crystal & symmetry & observed & theory & mean atomic volume [Å^3/atom] \\
\hline
NiIn$_{36}$Te$_{17}$Se$_{18}$ & P3m1, #156 & - & r2SCAN+rVV10 & 31.9 \\
Mg(HSeO$_{3}$)$_{2}$ & P2$_{1}$/c, #14 & - & r2SCAN+rVV10 & 11.8 \\
BaSrAs$_{3}$ (barium strontium arsenide) & Pnna, #52 & - & r2SCAN+rVV10 & 28.8 \\
SbO(AsO$_{4}$) & P2$_{1}$2$_{1}$2$_{1}$, #19 & volume 14.04 Å³/atom (diffraction) & r²SCAN & 14.2 \\
BiAl2Se4 & P4/nnc & - & HSEsol & 26.6 \\
Ag2ZnSiO4 & Pc & volume 12.98 Å³/atom (diffraction) & r2SCAN+rVV10 & 12.8 \\
Sr$_{2}$Hf$_{7}$O$_{16}$ (strontium hafnium oxide) & R$\bar{3}$, #148 & - & r²SCAN & 12.5 \\
CaRu$_{2}$O$_{6}$ (calcium ruthenium oxide) & P$\bar{3}$1m, #162 & - & r²SCAN & 12.7 \\
Cs$_{2}$TaNiTe$_{4}$ (cesium tantalum nickel telluride) & C2/c, #15 & - & r2SCAN+rVV10 & 38.3 \\
Pd-Be-Zn compound Pd$_{5}$Be$_{4}$Zn & P4/mmm, #123 & - & r²SCAN & 11.7 \\
Ho-Ni-In compound Ho$_{4}$Ni$_{10}$In$_{21}$ & C2/m, #12 & - & r²SCAN & 19.2 \\
MgHgTe$_{2}$ (magnesium mercury telluride) & R3m, #160 & - & r2SCAN+rVV10 & 34.0 \\
Sm-Ti-Ir compound SmTi$_{2}$Ir$_{2}$ & I4/mmm, #139 & - & r²SCAN & 19.4 \\
K$_{2}$LiFeO$_{3}$ (potassium lithium iron oxide) & Cmme, #67 & - & r2SCAN+U & 14.7 \\
orthorhombic perovskite CsSrCl$_{3}$ & - & - & r2SCAN+rVV10 & 34.7 \\
CaZr2Ir2 & I4/mmm & - & r²SCAN & 19.9 \\